{"compound": "P3N3F6", "space_group": "Pnma", "lab value": "volume 15.39 Å³/atom (diffraction)", "method": "r2SCAN+rVV10", "volume [Å³ per atom]": 14}
{"compound": "LuB2C2", "space_group": "Pbam", "lab value": "LuB2C2 (P4/mbm): volume 9.76 Å³/atom (diffraction)", "method": "PBEsol", "volume [Å³ per atom]": 10}
{"compound": "ScCu32Sr15O31N", "space_group": "Pmm2", "method": "B3LYP", "volume [Å³ per atom]": 15}
{"compound": "TaCu2AgTe2Se2", "space_group": "Cmm2", "method": "r²SCAN", "volume [Å³ per atom]": 27}